{"formula": "MnRh2Ga4", "sg": "P4/mmm, No. 123", "xc": "r2SCAN", "formation energy [eV atom⁻¹]": -0.52}
{"formula": "beta-Mg2SiO4", "xc": "HSE06", "atomic volume [Å³/atom]": 9.6, "measured": "volume = 9.63 Å³/atom (diffraction)"}